First-principles data

formula  symmetry  case  functional  result  observed
TaFe2(331) surface  Fd-3m  -  r2SCAN meta-GGA  surface energy 3.0 J/m²  -
Mn2Fe3Al3  Immm  (114) surface  r2SCAN meta-GGA  work function 4.6 eV  -
SrFeSi  P-6m2  -  r2SCAN meta-GGA  energy of formation -0.2 eV per atom  -
BiTa2S7  Pm  -  r²SCAN+rVV10  density 6.02 g/cm³; energy above competing phases 68 meV/atom; cohesive energy 4.88 eV/atom; states at Fermi level 0.14 per eV per atom  -
Hf(CO3)2  I-42d  -  r²SCAN+rVV10  density 4.23 g/cm³; energy above competing phases 105 meV/atom; cohesive energy 6.46 eV/atom  -
Ba3NF3  P21/m  (20-1) surface  r2SCAN meta-GGA  surface energy 0.3 J/m²  -
Al2GeSb2  I41md  -  r²SCAN+rVV10  net moment 0.0 μB per atom  -
Ag5Fe3F14  R-3m  -  HSE06 hybrid DFT  calculated least direct gap 2.62 eV; density 5.01 g/cm³; energy above competing phases 12 meV/atom  -
vanadium hemicarbide (V2C)  Pnnm  -  r2SCAN meta-GGA  volume 11 Å³ per atom  V2C (Pbcn): volume = 10.99 Å³/atom (diffraction)
PbFe2TeO6  Cmc21  -  r²SCAN+U  largest altermagnetic splitting 0.07 eV; mean altermagnetic splitting 0.014 eV; lead of the best altermagnetic order over the best other 4.4 meV per magnetic atom  -
BaNiTiO4  P1  -  r²SCAN+U  density 6.04 g/cm³; energy above competing phases 32 meV/atom  -
La2Tc2O7  Fd-3m  -  r²SCAN, by a search for non-collinear orders  net moment with spins free to turn 0.00 μB per formula unit  -